Calculated properties

- W2Pt3 in I4/mmm: PBEsol (remark: without LO-TO splitting) highest Γ-point phonon frequency 195 cm-1
- ZnAl2SnN4 in Pm: HSE06 (remark: without LO-TO splitting) highest Γ-point phonon frequency 761 cm-1
- Ag2BC2 in I4/mmm: PBEsol (remark: without LO-TO splitting) highest Γ-point phonon frequency 1463 cm-1
- Ru3PdAl4 in Pmmm: PET-MAD-S 1.6 (machine-learned potential) (remark: without LO-TO splitting) highest Γ-point phonon frequency 363 cm-1
- SnI4 in P-43m: r²SCAN+D3(BJ) (remark: without LO-TO splitting) highest Γ-point phonon frequency 204 cm-1
- Y2Mn2Ga in Cmmm: r2SCAN (remark: without LO-TO splitting) highest Γ-point phonon frequency 339 cm-1
- YAlGa in P-6m2: PBEsol (remark: doubtful: it relaxed to a cell whose proportions differ from the given one's by over 8%; without LO-TO splitting) highest Γ-point phonon frequency 329 cm-1
- ZrRuTe in F-43m, +1.6% uniaxial deformation along [111]: N12 (remark: without LO-TO splitting) highest Γ-point phonon frequency 223 cm-1
- 8H-SiC, (0001) biaxial strain, ε = -0.5%: PBEsol (remark: without LO-TO splitting) highest Γ-point phonon frequency 946 cm-1; vs expt.: unstrained SiC (3-layer polytype, F-43m): highest zone-centre phonon 795 cm⁻¹ (Raman)
- HfSnSe4 in C2/m, lattice fixed to that of HfSnS4: r²SCAN+D3(BJ) (remark: without LO-TO splitting) highest Γ-point phonon frequency 256 cm-1
- CoSiN2 in P63/mmc: vdW-DF2 (remark: without LO-TO splitting) highest Γ-point phonon frequency 823 cm-1
- MnFeB2 in Amm2, (001) biaxial strain, ε = +4.5%: MACE-MPA-0 (machine-learned potential) (remark: without LO-TO splitting) highest Γ-point phonon frequency 629 cm-1
- ZrNbN2 in P4/mmm, sheared by +2.25% between the [110] and [001] axes: optB88-vdW (remark: without LO-TO splitting) highest Γ-point phonon frequency 500 cm-1
- alpha-Ga4GeO8 in C2/m: PBEsol (remark: without LO-TO splitting) highest Γ-point phonon frequency 788 cm-1
- CdHg4SeTe4 in R3m, (11-20) biaxial strain, ε = +4.5%: PBEsol (remark: without LO-TO splitting) highest Γ-point phonon frequency 158 cm-1
- Sc2AuGa3 in P3m1: HSE06 (remark: without LO-TO splitting) highest Γ-point phonon frequency 255 cm-1